When trigonal Zn$_{6}$As$_{3}$BrCl$_{2}$ [P31m] is calculated with DFT-PBEsol, the volume per atom is 23.9 Å^3/atom.
When LaY3Al4O12 [Im-3m] is calculated with DFT-PBEsol, the volume per atom is 10.2 Å^3/atom.
When monoclinic ScAlSi$_{2}$O$_{7}$ [C2] is calculated with SevenNet-l3i5+D3(BJ) (machine-learned potential), the volume per atom is 10.5 Å^3/atom.
We ran MACE-MPA-0 (machine-learned potential) on rhombohedral NiAu [R$\bar{3}$m] and found that its volume per atom is 14.8 Å^3/atom.
When YCd4SbS4 [P4/mmm] is calculated with MACE-MPA-0 (machine-learned potential), the volume per atom is 25.7 Å^3/atom.
When rhombohedral RuNi [R$\bar{3}$m] is calculated with SevenNet-l3i5 (machine-learned potential), the volume per atom is 12.7 Å^3/atom.
We ran DFT-PBEsol on orthorhombic CoFe [Imma] and found that its volume per atom is 10.9 Å^3/atom. Measurements on CoFe (Pm-3m) find a volume of 11.66 Å³/atom (diffraction).
We ran MACE-MPA-0 (machine-learned potential) on tetragonal HfZrO$_{4}$ [I4$_{1}$/a] and found that its volume per atom is 11.5 Å^3/atom.
When tetragonal FeNi$_{5}$Ga$_{2}$N$_{2}$ [I4/mmm] is calculated with PET-OMat-S (machine-learned potential), the volume per atom is 10.8 Å^3/atom.
When monoclinic YLuTa$_{2}$O$_{8}$ [C2] is calculated with MACE-MPA-0 (machine-learned potential), the volume per atom is 12.3 Å^3/atom.
We ran PET-MAD-S 1.6 (machine-learned potential) on tetragonal PdNiGe [P4/nmm] and found that its volume per atom is 13.5 Å^3/atom.
We ran PBE+D3(BJ) on triclinic Hf$_{4}$S$_{4}$Te$_{3}$Se [P1] (remark: doubtful: it relaxed to a cell whose proportions differ from the given one's by over 8%) and found that its volume per atom is 25.0 Å^3/atom.
When Zn2TeS [P-4m2] is calculated with Stillinger-Weber (force field), the volume per atom is 24.2 Å^3/atom.
We ran EAM (force field) on Co3Ag [Pm-3m] and found that its volume per atom is 12.9 Å^3/atom.
When pyrite-type TiO$_{2}$ is calculated with MACE-MPA-0 (machine-learned potential), the volume per atom is 9.8 Å^3/atom. As measured, TiO2 (P42/mnm) has a volume of 10.41 Å³/atom (diffraction).
We ran DFT-PBEsol on PtPd3Si2Ge2 [Cmc21] and found that its volume per atom is 15.3 Å^3/atom.
When monoclinic CdHg$_{3}$SeTe$_{3}$ [Cm] is calculated with DFT-PBE, the volume per atom is 35.1 Å^3/atom.
When Cd3SSeTe [Cm] is calculated with DFT-PBEsol, the volume per atom is 28.8 Å^3/atom.
When YAl3N4 [Cmmm] is calculated with SevenNet-l3i5 (machine-learned potential), the volume per atom is 10.0 Å^3/atom.
When orthorhombic MgCuAl$_{2}$ [Cmcm] is calculated with DFT-PBEsol, the volume per atom is 16.2 Å^3/atom. As measured, MgCuAl2 (Cmcm) has a volume of 16.55 Å³/atom (diffraction).
We ran DFT-PBEsol on tetragonal BaNi$_{2}$PAs [I4mm] and found that its volume per atom is 18.7 Å^3/atom.
We ran rev-vdW-DF2 on 2H-WTe$_{2}$ and found that its volume per atom is 25.6 Å^3/atom.
We ran DFT-PBE on rhombohedral Hf$_{3}$Sn$_{3}$N$_{8}$ [R$\bar{3}$m] and found that its volume per atom is 13.6 Å^3/atom.
When hexagonal CsRbNi$_{2}$Cl$_{6}$ [P$\bar{6}$m2] is calculated with r2SCAN+rVV10, the volume per atom is 24.9 Å^3/atom.
We ran DFT-PBEsol on monoclinic Sn$_{3}$SiS$_{8}$ [C2] and found that its volume per atom is 25.5 Å^3/atom.
We ran WC on cubic Mg$_{3}$ZnO$_{4}$ [Pm$\bar{3}$m] and found that its volume per atom is 9.6 Å^3/atom.
We ran MACE-MPA-0 (machine-learned potential) on MgSiO3 [C2/m] and found that its volume per atom is 10.4 Å^3/atom. Measurements on MgSiO3 (Pbca) find a volume of 10.41 Å³/atom (diffraction).
We ran optB88-vdW on herzenbergite (SnS) and found that its volume per atom is 26.7 Å^3/atom. Experiment gives it a volume of 24.54 Å³/atom (diffraction).
We ran SevenNet-l3i5+D3(BJ) (machine-learned potential) on monoclinic BiSbTe$_{3}$ [P2/m] and found that its volume per atom is 32.5 Å^3/atom.
We ran DFT-PBE on hexagonal NbReSi [P$\bar{6}$2m] and found that its volume per atom is 15.0 Å^3/atom.
We ran DFT-r2SCAN on diamond-cubic Ge [Fd$\bar{3}$m] and found that its volume per atom is 22.9 Å^3/atom. Experiment gives it a volume of 22.64 Å³/atom (298 K, diffraction).
We ran DFT (LDA) on cubic TiFe$_{2}$C [Fm$\bar{3}$m] and found that its volume per atom is 9.2 Å^3/atom.